* Na2SrPbCl6 (R3): DFT-PBEsol E_f -1.85 eV per atom
* Pb2CaBr5Cl (Cm): DFT-r2SCAN E_f -1.64 eV per atom
* Fe4VMg (F-43m): PET-OMat-S (machine-learned potential) E_f -0.03 eV per atom
* Al3ZnTi2 (P63/mmc): DFT (LDA) E_f -0.35 eV per atom
* Pd2Mn (Immm): DFT-HSE06 (remark: not the ground state) E_f -0.56 eV per atom
* GaHf2Sb3 (P-4m2): DFT-PBEsol E_f -0.52 eV per atom
* Ga5InRh4Ru2 (I4/mmm): PET-OMat-S (machine-learned potential) E_f -0.49 eV per atom
* HfBa6O8 (Fm-3m): DFT-r2SCAN E_f -3.06 eV per atom
* CdMgSi2P4 (I-4): PET-MAD-S 1.6 (machine-learned potential) E_f -0.40 eV per atom
* Bi2SrBaS5 (Cm): AM05 E_f -1.14 eV per atom
* AgPd (P-6m2): RPA@r2SCAN E_f -0.07 eV per atom
* AlSc3C (P63/mmc): MACE-MPA-0 (machine-learned potential) E_f -0.51 eV per atom
* Cd2PbS2Se (P1): DFT-r2SCAN E_f -0.68 eV per atom
* AlNi2Mo (P4/mmm): SCAN+rVV10 E_f -0.35 eV per atom
* Ti2HfPb3O9 (P4mm): mBEEF (remark: doubtful: it relaxed to a cell whose proportions differ from the given one's by over 8%) E_f -2.59 eV per atom
* AlBiO3 (R-3): HSE06+D3(BJ) E_f -2.15 eV per atom
* GaAlZn3CdAu2S8 (P1): BLYP+D3 E_f -0.99 eV per atom
* ZnPSe2S (P-1): rVV10 E_f -0.34 eV per atom
* NbTa2HfC4 (Pmmm): DFT-HSE06 (remark: doubtful: it includes the strain energy of another functional's geometry) E_f -0.82 eV per atom
* CuNiBaSi (P-6m2): SCAN (remark: doubtful: it includes the strain energy of another functional's geometry) E_f -0.36 eV per atom
* BiTeI (C2/m): HSE06+D3(BJ) E_f -0.51 eV per atom [measured: BiTeI (P3m1): formation enthalpy -82.58 kJ/mol (298 K, EMF data of Aliev and Babanly 2008)]
* AgRhMg6 (I4/mmm): DFT-PBEsol E_f -0.19 eV per atom
* Hf2SiGeO8 (I-4m2): DFT-PBEsol E_f -2.94 eV per atom
* Hg2SSe (Pmc21): DFT-r2SCAN E_f -0.24 eV per atom
* AgTaHf (P4/nmm): mBEEF E_f -0.08 eV per atom
* RhMnSrAs2 (F222): SevenNet-0 (machine-learned potential) E_f -0.70 eV per atom
* Ti2CGe (R3m): DFT-r2SCAN E_f -0.89 eV per atom
* Ag2Cu2Ca (I4/mmm): MS-B86bl E_f -0.05 eV per atom
* PdAu3 (Pmm2): SCAN E_f -0.06 eV per atom [measured: PdAu3 (alloy, Fm-3m): formation enthalpy -32 kJ/mol (298 K, direct reaction calorimetry)]
* LaLiSTe (P3m1): DFT-HSE06 E_f -1.84 eV per atom
* InMg7 (Fm-3m): DFT (LDA) E_f -0.04 eV per atom
* CaSrLi2As2 (P-3m1): DFT-r2SCAN E_f -1.22 eV per atom